Calculated properties

Pt₂Si (I4/mmm, tetragonal), (100) biaxial strain, ε = +1.2% | r²SCAN | unit cell dimension c: 6.036 angstrom | density: 14.84 g/cc | mean nearest-neighbour (NN) spacing: 2.466 angstrom | d_min(Si–first shell): 2.466 angstrom | largest Si–ligand distance in the first coordination shell: 2.496 angstrom | (100) out-of-plane strain: -1.396 %; vs experiment: unstrained Pt2Si (α, ZrH2 type, I4/mmm): a = 3.933, c = 5.91 Å (at 34 at.% Si), density = 15.196 g/cm³ (at 34 at.% Si, X-ray density)
In₄AlP₄Sb (R3m, rhombohedral), -0.5% axial strain in the [0001] direction | r²SCAN | computed energy band gap: 0.00 eV
TaWMo3 (Cm) | GGA-PBEsol | density of states N(E) averaged over approximately EF ± 0.2 eV: 0.469 states/eV per atom
Cu₃Te₆BrCl₂ (P1, triclinic) | HSE | density of states N(E) averaged over approximately EF ± 0.4 eV: 0.197 states/eV per atom
SeOCl₂ (P2₁/m, monoclinic), under 1.5 GPa pressure | r2SCAN+D3(BJ) | lattice parameter a: 4.036 angstrom | length of lattice vector b: 10.22 angstrom | unit cell dimension c: 4.286 angstrom | density: 3.120 g/cc | mean nearest-neighbour (NN) spacing: 1.928 angstrom | d_min(Se–first shell): 1.610 angstrom
Si (Ia-3), -3% uniaxial strain along [110] | PET-OMAD-S (machine-learned potential) | volume: 17.7 Å³ per atom; vs experiment: unstrained Si (Ia-3): volume = 18.26 Å³/atom (diffraction)
Ni₂AgIn₄ (R3̄m, rhombohedral) | DFT-LDA | density of states N(E) averaged over approximately EF ± 0.2 eV: 0.458 states/eV per atom
FrRb₂SbTe₄ (I4̄2m, tetragonal) | LAK | effective mass of electrons: 0.56 m0
BaAgPO₄ (P4̄2c, tetragonal) | GGA-PBEsol | strong-absorption onset (α = 10 μm⁻¹): 5.453 eV | spectral reflectance at 589 nm: 8.085 % | refractive index at 589 nm: 1.795 | k (589 nm): 0.000 | refractive index at 193 nm: 2.136 | k (193 nm): 0.586
MnH₂ (I4/mmm, tetragonal), under 5 GPa pressure | rVV10 (remark: not the ground state) | computed energy band gap: 0.00 eV
Ca₂ZnO₂I₂ (C2/m, monoclinic) | r²SCAN | strong-absorption onset (α = 10 μm⁻¹): 4.621 eV | spectral reflectance at 589 nm: 13.16 % | refractive index at 589 nm: 2.139 | k (589 nm): 0.000 | refractive index at 193 nm: 2.514 | k (193 nm): 1.530
TiMnFePt (Pmmm, orthorhombic) | MACE-MPA-0 (machine-learned potential) (remark: doubtful: it relaxed to a cell whose proportions differ from the given one's by over 8%) | ΔEf: -0.43 eV/atom